Computed values

crystal & symmetry & case & functional & net magnetic moment μ [μB/atom] & measured \\
\hline
cubic GdPd$_{3}$B & Pm$\bar{3}$m & - & PBEsol & 1.42 & - \\
monoclinic Cr$_{12}$B$_{3}$As$_{2}$P$_{4}$ & Pm & - & PBE & 0.40 & - \\
monoclinic NaVAs$_{2}$O$_{7}$ & C2 & - & r2SCAN & 0.18 & - \\
Rb2CrVF10 & Pmc21 & - & r2SCAN & 0.00 & - \\
Mn2AsCl & P4mm & +2.4% biaxial strain in the (001) plane, other dimensions held & rev-vdW-DF2 & 0.00 & - \\
Hf2WTiO8 & Pm & -0.8% biaxial strain in the (001) plane & r2SCAN & 0.12 & - \\
orthorhombic SrY$_{2}$CoO$_{5}$ & Immm & FM ordering & revPBE & 0.24 & - \\
FeCoNi2B2 & Fmm2 & - & LDA & 0.46 & - \\
monoclinic MoV$_{3}$O$_{8}$ & C2/m & biaxially strained by +1.5% in the (001) plane, cell otherwise fixed & PBEsol & 0.35 & - \\
orthorhombic Fe$_{2}$CoPt & Pmmm & with the lattice vectors of Fe$_{2}$CoNi & LDA & 1.17 & - \\
trigonal Mn$_{2}$BiCl & P3m1 & - & PBE & 0.00 & - \\
cubic SrFeO$_{3}$ & - & spins antiparallel between neighbouring (110) planes & PBEsol & 0.00 & SrFeO3 (Pm-3m): saturation moment per atom 0.7 μB (in a saturating field, 4 K, pulsed-field magnetization along [111]) \\